Crystal, Space group, System, Functional, Result, measured
AsHgI3Zn2, #6, ε_biax = +2.4% in the (010) plane, HSE06, "theoretical direct gap Eg,dir 1.554 eV; strain energy 3.740 meV/atom; ⟨σ∥⟩ (tension positive) 0.657 GPa", -
BaCd2P2, #139, -, SCAN+rVV10, "theoretical direct gap Eg,dir 0.611 eV", "BaCd2P2 (P-3m1): band gap = 1.51 eV (extrapolated with Varshni's formula, for 0 K, by photoluminescence)"
BaMo2O8Sr, #6, ε_biax = +1.6% in the (100) plane, HSE06, "theoretical direct gap Eg,dir 5.658 eV; strain energy 1.282 meV/atom; ⟨σ∥⟩ (tension positive) 0.787 GPa", "BaMo2O8Sr (alloy, I41/a): band gap = 4.71 eV (nanostructure, UV-visible absorption)"
LuNbO8Si2, #119, -, HSE06, "theoretical direct gap Eg,dir 4.454 eV", -